DFT results

* ordered AlAs₀.₄Sb₀.₆ [No. 160]: HSE06 hybrid DFT average electron effective mass 0.13 m₀
* CdO [Fm-3m], -2.4% uniaxial strain along [001]: r2SCAN-L calculated band gap 0.00 eV [lab value: unstrained CdO (Fm-3m): band gap = 0.8 eV]
* TaWCr₂ [No. 225]: DFT-LDA elastic modulus C44 86.89 GPa, ν_H 0.324, longitudinal sound speed in the polycrystalline material 5.513 km/s, speed of sound (shear waves, polycrystal) 2.811 km/s, Debye temperature from elastic constants 393.4 K
* KNa₂TlBrCl₃ [No. 6], biaxially strained by -3% in the (001) plane: HSE06+BSE binding energy of the first direct exciton 0.787 eV, lowest bright exciton energy 3.777 eV, refractive index n at 589 nm with electron-hole interaction 2.022